At the MACE-MPA-0 (machine-learned potential) level, BaSeO [Cc] (remark: doubtful: it relaxed to a cell whose proportions differ from the given one's by over 8%; without LO-TO splitting) shows a highest Γ-point phonon frequency of 464 cm^-1.

At the PBE+D3(BJ) level, B3 aluminum phosphide (remark: without LO-TO splitting) shows a highest Γ-point phonon frequency of 445 cm^-1. When AlP (F-43m) is measured, the zone-centre TO phonon is 54.5 meV (zincblende).

At the GGA-PBE level, a two-dimensional crystal of InSbSTe2 (constrained to the BiSbSTe2 lattice) (remark: without LO-TO splitting) shows a highest Γ-point phonon frequency of 212 cm^-1.

According to PET-OMat-S (machine-learned potential), Cr2W3N5 [P-6m2] (remark: without LO-TO splitting) has a highest Γ-point phonon frequency of 552 cm^-1.

According to MACE-MPA-0 (machine-learned potential), ordered In0.5Ga0.5P [P-4m2] (constrained to the InGaAs2 lattice) (remark: without LO-TO splitting) has a highest Γ-point phonon frequency of 290 cm^-1. As measured, unstrained In0.5Ga0.5P (alloy, F-43m) has a highest zone-centre phonon of 372 cm⁻¹ (infrared transmission).

According to GGA-PBEsol, a two-dimensional crystal of InScSTe2 (remark: without LO-TO splitting) has a highest Γ-point phonon frequency of 279 cm^-1.

At the PET-MAD-S 1.6 (machine-learned potential) level, ordered CuIn0.5Ga0.5O2 [P2/m] (-2% uniaxial deformation along [100]) (remark: without LO-TO splitting) shows a highest Γ-point phonon frequency of 690 cm^-1.

At the r²SCAN level, CuAu-ordered GaAs0.5Sb0.5 (+3% isotropic strain within the (001) plane) (remark: without LO-TO splitting) shows a highest Γ-point phonon frequency of 232 cm^-1.

According to SevenNet-l3i5 (machine-learned potential), SbAs [R3m] (remark: without LO-TO splitting) has a highest Γ-point phonon frequency of 191 cm^-1.

According to GGA-PBEsol, a two-dimensional crystal of AlSb (aluminum antimonide) (-0.75% in-plane uniaxial strain perpendicular to the shortest lattice vector) (remark: without LO-TO splitting) has a highest Γ-point phonon frequency of 311 cm^-1.

According to GGA-PBE, SiGe [Pmma] (+2.4% uniaxial strain along [001]) (remark: without LO-TO splitting) has a highest Γ-point phonon frequency of 459 cm^-1. In experiments on Si0.5Ge0.5 (diamond-type random alloy, Fd-3m), the highest zone-centre phonon is 490 cm⁻¹ (film, 300 K, Raman scattering).

According to GGA-PBEsol, Ba2LaTaO6 [Fm-3m] (remark: without LO-TO splitting) has a highest Γ-point phonon frequency of 821 cm^-1.

At the GGA-PBEsol level, ordered ZnSe0.5Te0.5 [P3m1] (remark: without LO-TO splitting) shows a highest Γ-point phonon frequency of 212 cm^-1.

At the PET-OMat-S (machine-learned potential) level, BaCaVO4 [I4mm] (remark: without LO-TO splitting) shows a highest Γ-point phonon frequency of 605 cm^-1.

According to LDA, h-MgO [P63/mmc] (remark: without LO-TO splitting) has a highest Γ-point phonon frequency of 551 cm^-1. As measured, MgO (rocksalt, Fm-3m) has a highest zone-centre phonon of 396 cm⁻¹ (single crystal, 300 K, infrared spectroscopic ellipsometry).

According to LDA, In2PAs [P3m1] (-1.5% uniaxial strain along [0001]) (remark: without LO-TO splitting) has a highest Γ-point phonon frequency of 317 cm^-1.

At the MACE-MPA-0 (machine-learned potential) level, InGaPSb [P2221] (remark: without LO-TO splitting) shows a highest Γ-point phonon frequency of 301 cm^-1.

According to GGA-PBEsol, Cd2HgS3 [Imm2] (-0.75% isotropic strain within the (001) plane) (remark: without LO-TO splitting) has a highest Γ-point phonon frequency of 292 cm^-1.

According to CHGNet 0.3.0 (machine-learned potential), Ag (silver) [P6/mmm] (remark: without LO-TO splitting) has a highest Γ-point phonon frequency of 155 cm^-1.

According to GFN1-xTB (tight binding), zinc-blende gallium nitride (at p = 3 GPa) (remark: without LO-TO splitting) has a highest Γ-point phonon frequency of 428 cm^-1. When GaN (F-43m) at ambient pressure is measured, the highest zone-centre phonon is 552 cm⁻¹.

At the PW91 level, ordered In0.5Al0.5P [P-4m2] ((001) biaxial strain, ε_∥ = +1.6%, ε_⊥ = 0) (remark: without LO-TO splitting) shows a highest Γ-point phonon frequency of 385 cm^-1.

According to PET-OMat-S (machine-learned potential), TiBiFe2O6 [R3] (remark: without LO-TO splitting) has a highest Γ-point phonon frequency of 611 cm^-1.

According to PBE+D3(BJ), Sb2Te3 (antimony telluride) [R-3m] (remark: without LO-TO splitting) has a highest Γ-point phonon frequency of 168 cm^-1. In the lab, it shows a highest zone-centre phonon of 165 cm⁻¹ (rhombohedral, Raman spectroscopy).

According to PW91, CsCl-type CoSi [Pm-3m] (remark: without LO-TO splitting) has a highest Γ-point phonon frequency of 253 cm^-1. When CoSi (B20 cubic, P213) is measured, the highest zone-centre phonon is 423.4 cm⁻¹ (single crystal, 40 K, inelastic neutron scattering).